According to rVV10, Sb2SSe2 (space group C2/m) has a mean distance from Sb to its nearest neighbour of 2.670 Å. At the MACE-MPA-0 (machine-learned potential) level, Sr4BiMoH4 (space group Cmmm) shows a shear modulus (Hill average) of 16.58 GPa, a Young's modulus (Hill average) of 41.15 GPa, a highest zone-centre vibration of the computed cell of 928.3 cm⁻¹, a Poisson's ratio (Hill average) of 0.241, a longitudinal speed of sound in a polycrystal of 3.208 km/s and a transverse speed of sound in a polycrystal of 1.874 km/s. At the LC-ωPBE level, ferroelectric lithium niobate (space group #161) shows a computed band gap of 10.50 eV. When LiNbO3 (R3c) is measured, the optical gap is 3.94 eV (ferroelectric, congruent, UV-VIS absorption). According to r2SCAN, Ti3Mo2Si2C7 (space group #160) has a volume of 12.2 Å³ per atom. At the SevenNet-l3i5+D3(BJ) (machine-learned potential) level, NaAcSbH (space group #187) (remark: without LO-TO splitting) shows a highest zone-center phonon of 807 cm⁻¹. At the r2SCAN+D4 level, wurtzite zinc oxide ((10-10) in-plane biaxial strain of -1.2%) shows a volume of 11.7 Å³ per atom. In experiments on unstrained ZnO (P63mc), the volume is 11.90 Å³/atom (293 K, diffraction). According to DD-r2SCANH, Cu2InBS4 (space group #82) has a computed smallest direct gap of 2.568 eV. According to PBEsol, W2TaMo3 (space group #10) (constrained to the Ti2TaMo3 lattice) has an electron-phonon coupling constant λ of 0.265 and an electrons' mean free path at 300 K of 18.50 nm. At the MS-PBEl level, Au4SnSb (space group #123) (remark: doubtful: it includes the strain energy of another functional's geometry) shows a formation energy of -0.06 eV per atom. At the B3LYP level, 2H-tungsten disulfide shows a computed band gap of 2.06 eV. Measurements on WS2 (P63/mmc) find a band gap of 1.4 eV (indirect, bulk). At the HSE06 level, BaSrZnP2 (space group #36) shows a computed smallest direct gap of 1.487 eV and a hole mass (harmonic mean over directions) of 0.377 m_e. According to HSE06, 4H-germanium (under uniaxial strain of -0.8% in the [11-20] direction) has a computed band gap of 0.56 eV. At the rev-vdW-DF2 level, TaCu2 (space group #139) shows a density of states within about 0.2 eV of the Fermi level of 0.790 states/eV per atom and a mean Fermi velocity of 5.418 10⁵ m/s. At the r2SCAN+D3(BJ) level, BeZn4S5 (space group I-4m2) (+2.4% biaxial strain in the (001) plane, other dimensions held) shows a mean electronic relative permittivity of 5.321, a long-wavelength refractive index (mean over directions) of 2.307 and a birefringence (extraordinary less ordinary index) of -0.005. According to LDA, γ''-NbNi3 has a volume of 11.7 Å³ per atom. Experimentally, it has a volume of 12.14 Å³/atom (diffraction). At the TPSS level, TaTiCN (space group #187) (constrained to the TaWCN lattice) shows a density of states within about 0.2 eV of the Fermi level of 0.810 states/eV per atom. At the PET-OMat-S (machine-learned potential) level, KIrSe2 (space group #160) shows an elastic constant C44 of 22.21 GPa, a Poisson's ratio (Hill average) of 0.263, a longitudinal speed of sound in a polycrystal of 3.738 km/s, a transverse speed of sound in a polycrystal of 2.121 km/s and an elastic Debye temperature of 244.6 K. At the PBEsol level, Na2AgAuTe2 (space group #187) shows a volume of 25.9 Å³ per atom. At the PBEsol+DMFT level, HfTi2Au (space group #123) shows a computed band gap of 0.00 eV. According to DSH, Mg3CdHg2Te6 (space group #12) has a computed smallest direct gap of 2.010 eV. At the LAK level, Sr3SSe2 (space group #164) (ε = +1% along [1-100], all other strain components zero) shows an energy relative to the unstrained cell of 0.621 meV/atom and a uniaxial stress, positive in tension of 0.873 GPa. At the r2SCAN-L level, Co2NiCdN (space group P4/mmm) (on the lattice of Co2NiZnN) shows a magnetic moment of 0.48 μB per atom. According to PET-MAD-S 1.6 (machine-learned potential), Y6Hg2AlIn3 (space group I4mm) has an elastic constant C44 of 40.17 GPa, a Poisson's ratio (Hill average) of 0.335, a longitudinal speed of sound in a polycrystal of 3.536 km/s, a transverse speed of sound in a polycrystal of 1.763 km/s and an elastic Debye temperature of 199.5 K. According to HSE06, Pd3PtAl8 (space group #221) (remark: doubtful) has a density of states within about 0.4 eV of the Fermi level of 0.343 states/eV per atom. According to PBEsol, NiAgTe (space group #216) has a phonon-limited resistivity at 300 K of 16.0 μΩ cm. According to r2SCAN+rVV10, ordered CrSe0.25S1.75 (space group #8) has an electron effective mass of 1.21 electron masses. At the r2SCAN level, YPt2Zn3 (space group #44) shows a phonon-limited resistivity at 300 K of 31.6 μΩ cm. At the PBEsol level, MgSc2Se (space group #166) shows a resistivity times mean free path, ρλ (mean over directions) of 19.65 10⁻¹⁶ Ω m², a resistivity times mean free path, ρλ (in the basal plane) of 19.28 10⁻¹⁶ Ω m², a resistivity times mean free path, ρλ (along c) of 20.43 10⁻¹⁶ Ω m², a Poisson's ratio (Hill average) of 0.269, a longitudinal speed of sound in a polycrystal of 5.173 km/s and a transverse speed of sound in a polycrystal of 2.908 km/s. At the PET-OMAD-S (machine-learned potential) level, HfSeH2 (space group R3m) shows a lowest optical phonon at the zone centre (negative if imaginary) of 184.3 cm⁻¹. According to HSE06, SnGe2O6 (space group Ima2) has a volume of 14.6 Å³ per atom. At the PET-OMat-S+D3(BJ) (machine-learned potential) level, BeMgZn2S4 (space group #111) shows a bulk modulus of 76 GPa. At the r2SCAN+D3(BJ)+SOC level, Cs2RbWF6 (space group #225) shows a density of states within about 0.2 eV of the Fermi level of 1.077 states/eV per atom.